compound & symmetry & system & experimental value & theory & remark & result \\
\hline
yttrium iridium boride YIr$_2$B$_2$ & #70 & - & volume = 14.40 Å³/atom (diffraction) & HSE12s & - & volume 14.3 Å³/atom \\
Mo3WO12 & Cm & - & - & r2SCAN+SOC & - & calculated smallest direct gap 1.509 eV \\
AgHg$_2$BS$_4$ & #31 & - & - & PET-MAD-S 1.6 (machine-learned potential) & - & shear modulus (Hill average) 21.54 GPa; Young's modulus (Hill average) 58.26 GPa; Poisson's ratio (Hill average) 0.353; longitudinal speed of sound in a polycrystal 3.826 km/s; transverse speed of sound in a polycrystal 1.826 km/s; elastic Debye temperature 222.2 K \\
Ga2SeTe2 & Imm2 & +2% biaxial strain in the (001) plane & - & r2SCAN & without LO-TO splitting & top optical phonon 260 cm-1 \\